Calculated properties

Q: What does PBEsol+SOC give for TiMnAl2 in P4/mmm?
A: The density of states N(E) averaged over approximately E_F ± 0.4 eV is 0.751 states/eV per atom, the largest on-site spin moment is 2.253 μ_B and the magnitude of the largest atomic orbital magnetic moment is 0.024 μ_B.

Q: What does PBEsol give for D1a WNi4?
A: The density of states N(E) averaged over approximately E_F ± 0.4 eV is 1.007 states/eV per atom and the maximum phonon frequency at Γ (simulation cell) is 271.7 cm-1.

Task: estimate the HSE06 result for Mg2IrAl3 in P6_3/mmc.
Answer: density of states N(E) averaged over approximately E_F ± 0.4 eV 0.324 states/eV per atom

Task: estimate the SCAN result for Al5InAs6 in P-31m (uniaxial strain ∥ [1-100]: -3%, transverse dimensions constant).
Answer: density of states N(E) averaged over approximately E_F ± 0.4 eV 0.263 states/eV per atom

Task: estimate the LDA result for SrGe in P21/m.
Answer: density of states N(E) averaged over approximately E_F ± 0.4 eV 0.424 states/eV per atom

Q: What does LDA give for Ag2PbSeTe2 in Cmc2_1 (with the lattice vectors of Ag2SnSeTe2)?
A: The density of states N(E) averaged over approximately E_F ± 0.4 eV is 0.530 states/eV per atom.

Q: What does PBEsol give for A15 V3Au?
A: The density of states N(E) averaged over approximately E_F ± 0.4 eV is 1.397 states/eV per atom, the modulus of rigidity (Hill average) is 76.16 GPa, the polycrystalline Young's modulus (Hill) is 204.1 GPa, the elastic tensor component C11 is 381.8 GPa, the elastic tensor component C12 is 127.2 GPa and the elastic tensor component C44 is 53.28 GPa.

Task: estimate the PBEsol result for Ir2AgAuSn8 in I4/mmm (strained +6.75% in shear between [001] and [100]).
Answer: density of states N(E) averaged over approximately E_F ± 0.4 eV 0.433 states/eV per atom, elastic strain energy 7.406 meV per atom and shear stress 1.452 GPa

Q: What does LDA give for SnP in R3m?
A: The density of states N(E) averaged over approximately E_F ± 0.4 eV is 0.113 states/eV per atom.

Q: What does r2SCAN+SOC give for TiMo2SiC2 in P63/mmc?
A: The density of states N(E) averaged over approximately E_F ± 0.4 eV is 0.523 states/eV per atom.

Q: What does TM give for ScNbSn in P4/nmm?
A: The density of states N(E) averaged over approximately E_F ± 0.4 eV is 0.787 states/eV per atom.

Task: estimate the PBEsol result for Pt8B3C in P4/mmm.
Answer: density of states N(E) averaged over approximately E_F ± 0.4 eV 0.325 states/eV per atom

Task: estimate the rev-vdW-DF2 result for BaY3Al8 in P3m1.
Answer: density of states N(E) averaged over approximately E_F ± 0.4 eV 0.541 states/eV per atom

Q: What does PBEsol+SOC give for CoMn in P4/mmm?
A: The density of states N(E) averaged over approximately E_F ± 0.4 eV is 1.519 states/eV per atom, the largest on-site spin moment is 2.740 μ_B and the magnitude of the largest atomic orbital magnetic moment is 0.078 μ_B.

Q: What does HISS give for eta-AuSn4 in Ccce?
A: The density of states N(E) averaged over approximately E_F ± 0.4 eV is 0.349 states/eV per atom.

Task: estimate the TM result for Zr6Cr3Ir2Au in Cmmm.
Answer: density of states N(E) averaged over approximately E_F ± 0.4 eV 0.773 states/eV per atom, spin polarization near E_F -41.86 % and largest on-site spin moment 1.720 μ_B

Q: What does r²SCAN give for Pd6Ag3AuSn2 in Cm?
A: The density of states N(E) averaged over approximately E_F ± 0.4 eV is 0.292 states/eV per atom, the maximum phonon frequency at Γ (simulation cell) is 192.8 cm-1 and the ΔE_mix vs. Cmmm Pd3Ag2Sn and Cmmm Pd3Au2Sn is -4.195 meV per atom.

Task: estimate the HSE06 result for InTi3Ag2 in P4/mmm.
Answer: density of states N(E) averaged over approximately E_F ± 0.4 eV 0.576 states/eV per atom, spin polarization near E_F 8.90 % and largest on-site spin moment 1.121 μ_B

Q: What does r²SCAN give for Y10PN in P2/m ((001) biaxial strain, ε = +2%)?
A: The density of states N(E) averaged over approximately E_F ± 0.4 eV is 1.250 states/eV per atom, the elastic strain energy is 8.733 meV per atom and the average in-plane stress (σ_xx + σ_yy)/2 (tensile > 0) is 2.199 GPa.

Q: What does LAK give for SnGe3 in Pmn21?
A: The density of states N(E) averaged over approximately E_F ± 0.4 eV is 0.032 states/eV per atom.

Q: What does vdW-DF3-opt2 give for Ta4CoGe in I422?
A: The density of states N(E) averaged over approximately E_F ± 0.4 eV is 0.837 states/eV per atom.

Q: What does r²SCAN give for delta-yttrium dihydride in Fm-3m?
A: The density of states N(E) averaged over approximately E_F ± 0.4 eV is 0.215 states/eV per atom, the direction-averaged Drude plasma frequency is 4.744 eV and the orientationally averaged ρλ figure of merit is 15.08 10⁻¹⁶ Ω m².
Experimentally, YH2 (Fm-3m) has a plasma energy of 4.45 eV (film, ellipsometry).

Task: estimate the PBEsol result for Ni2InSn in P-6m2.
Answer: density of states N(E) averaged over approximately E_F ± 0.4 eV 0.510 states/eV per atom and maximum phonon frequency at Γ (simulation cell) 243.0 cm-1

Q: What does OFR2 give for Pt4Ag in C2/m?
A: The density of states N(E) averaged over approximately E_F ± 0.4 eV is 1.186 states/eV per atom.

Q: What does vdW-DF-cx give for Rh3As2 in P-4m2?
A: The density of states N(E) averaged over approximately E_F ± 0.4 eV is 0.603 states/eV per atom.

Q: What does r²SCAN give for anti-CdI2-type dititanium oxide?
A: The density of states N(E) averaged over approximately E_F ± 0.4 eV is 0.360 states/eV per atom.

Q: What does HSE06 give for Nb10MnRe in I4/mmm?
A: The density of states N(E) averaged over approximately E_F ± 0.4 eV is 0.775 states/eV per atom and the maximum phonon frequency at Γ (simulation cell) is 258.8 cm-1.

Task: estimate the PBEsol result for Nb6IrPt in Pm-3.
Answer: density of states N(E) averaged over approximately E_F ± 0.4 eV 0.894 states/eV per atom, modulus of rigidity (Hill average) 99.89 GPa, polycrystalline Young's modulus (Hill) 262.3 GPa, maximum phonon frequency at Γ (simulation cell) 284.8 cm-1, ΔE_mix vs. Pm-3n Nb3Pt and Pm-3n Nb3Ir -3.220 meV per atom and Poisson's ratio ν_H in the Hill approximation 0.313

Task: estimate the r²SCAN result for In5GaP4Bi2 in P3m1.
Answer: density of states N(E) averaged over approximately E_F ± 0.4 eV 0.125 states/eV per atom

Q: What does M11-L give for ZrTiMo2S8 in Cm?
A: The density of states N(E) averaged over approximately E_F ± 0.4 eV is 0.538 states/eV per atom.

Q: What does r²SCAN give for Pt4Si3Ge5 in P-43m?
A: The density of states N(E) averaged over approximately E_F ± 0.4 eV is 0.328 states/eV per atom and the maximum phonon frequency at Γ (simulation cell) is 309.7 cm-1.

Q: What does BEEF-vdW give for Ba2Rh2Si3Ge3 in C2?
A: The density of states N(E) averaged over approximately E_F ± 0.4 eV is 0.445 states/eV per atom and the ΔE_mix vs. I4mm BaRhGe3 and I4mm BaRhSi3 is 3.967 meV per atom.